[HISS] InSb3STe5 (Cm, no. 8), free-standing 2D crystal, 3-layer stack: calculated minimum direct band gap = 0.725 eV
[LDA] ZrHf3S2Se6 (Pm, no. 6), free-standing 2D crystal, 1 ML: calculated minimum direct band gap = 0.551 eV
[HSE06@PBE] BiSeI (Pnma, no. 62), (010)-oriented surface, slab thickness = 4.2 Å: calculated minimum direct band gap = 2.858 eV; vs expt.: BiSeI (Pnma): smallest direct gap 1.39 eV (film, room-temperature photoluminescence peak)
[HSE06] SbP5 (P21/m), (001) surface, 5.4 Å film: calculated minimum direct band gap = 1.199 eV
[SOGGA] GaCdNO (Pca21, no. 29): calculated minimum direct band gap = 0.517 eV
[PBEsol] scheelite-type BaMoO4 (I41/a), (001) surface, 6.3 Å film: calculated minimum direct band gap = 3.975 eV; vs expt.: bulk BaMoO4 (scheelite, I41/a): optical gap 4.5 eV (powder, ball-milled 5 h at 500 rpm, crystallite size 24 nm, UV-Vis absorption)
[HSE06] Zn3Mg2SSe4 (R3m, no. 160): calculated minimum direct band gap = 2.631 eV
[HSE06@PBE] MoSeTe (P63mc, no. 186): calculated minimum direct band gap = 1.661 eV
[r2SCAN+D3(BJ)] RhAuO2 (P63/mmc, no. 194), (10-10)-oriented surface, slab thickness = 13.3 Å: calculated minimum direct band gap = 0.480 eV
[HSE06] RaPo (Fm-3m, no. 225), (110)-oriented surface, slab thickness = 12.9 Å: calculated minimum direct band gap = 1.466 eV
[HISS+SOC] In5AsSb4 (Cm, no. 8), (010)-oriented surface, slab thickness = 9.1 Å: calculated minimum direct band gap = 1.479 eV
[HSE06] Ga2In2STe3 (R3m, no. 160), (11-20)-oriented surface, slab thickness = 6.2 Å: calculated minimum direct band gap = 0.906 eV
[HSEsol+SOC] BiSO3F (P21/m, no. 11), (010)-oriented surface, slab thickness = 14.2 Å: calculated minimum direct band gap = 3.199 eV
[mBEEF] TiZr2HfS8 (P2, no. 3), free-standing 2D crystal, 1 ML: calculated minimum direct band gap = 1.235 eV
[HSE06] CsNa2CuS2 (I4/mmm), (100) surface, 7.4 Å film (remark: doubtful: the cells may differ in a second way, such as a distortion that only some of them made, so their differences needn't come from the stated change): calculated minimum direct band gap = 2.425 eV
[HSE12s] MoAl2O6 (P42/mnm, no. 136), (100)-oriented surface, slab thickness = 4.5 Å: calculated minimum direct band gap = 3.371 eV
[HSE06] WYN3 (Pmc21, no. 26), (010)-oriented surface, slab thickness = 5.9 Å: calculated minimum direct band gap = 3.106 eV
[HSE06] alpha-OsP4 (P21/c, no. 14), (010)-oriented surface, slab thickness = 18.7 Å: calculated minimum direct band gap = 1.142 eV; vs expt.: bulk OsP4 (h, triclinic, P-1): band gap 0.6 eV (powder, 450 to 500 K, thermal gap, twice the resistivity activation energy, resistivity vs temperature)
[HSE06] VAgF6 (C2/m, no. 12), (100)-oriented surface, slab thickness = 11.8 Å: calculated minimum direct band gap = 2.075 eV
[HISS] SnSiGe2 (Pmc21, no. 26): calculated minimum direct band gap = 0.694 eV
[MS0] Ga2TeSe (C2/m, no. 12), free-standing 2D crystal, 3-layer stack: calculated minimum direct band gap = 1.157 eV; vs expt.: GaTe0.5Se0.5 (alloy, monoclinic, C2/m): band gap 1.8 eV (nanostructure, photoluminescence)
[GW (G0W0 from r2SCAN)] TeSe2 (C2/m, no. 12), free-standing 2D crystal, 2-layer stack: calculated minimum direct band gap = 2.297 eV
[HSE06+D3(BJ)] PtSn4S8Se2 (Cm, no. 8), free-standing 2D crystal, 2-layer stack: calculated minimum direct band gap = 2.030 eV
[HSE06] CrCu2S4 (I-42m, no. 121), free-standing 2D crystal, 2-layer stack: calculated minimum direct band gap = 1.569 eV
[r²SCAN] SrBa2S3 (Immm, no. 71), (100)-oriented surface, slab thickness = 11.0 Å: calculated minimum direct band gap = 2.140 eV
[HSE06] PbCs2Cl2At2 (I4/mmm, no. 139), (100)-oriented surface, slab thickness = 5.7 Å: calculated minimum direct band gap = 3.683 eV
[HSE06] LiCsCl2 (P4/nmm, no. 129), (100)-oriented surface, slab thickness = 12.1 Å: calculated minimum direct band gap = 6.031 eV
[N12-SX] InCuS2 (R3m, no. 160), (11-20)-oriented surface, slab thickness = 3.9 Å: calculated minimum direct band gap = 2.485 eV; vs expt.: bulk InCuS2 (chalcopyrite, I-42d): band gap 1.54 eV (298 K)
[r2SCAN+rVV10] LiYS2 (I41/amd): calculated minimum direct band gap = 2.352 eV
[HSE06] HgAg2GeSSe3 (Cm, no. 8), (010)-oriented surface, slab thickness = 8.3 Å: calculated minimum direct band gap = 2.215 eV
[HSE06] AlMg2NaS4 (I-42m, no. 121), (100)-oriented surface, slab thickness = 12.0 Å: calculated minimum direct band gap = 3.142 eV
[HSE06] CaNaP (F-43m, no. 216), (110)-oriented surface, slab thickness = 14.2 Å: calculated minimum direct band gap = 2.229 eV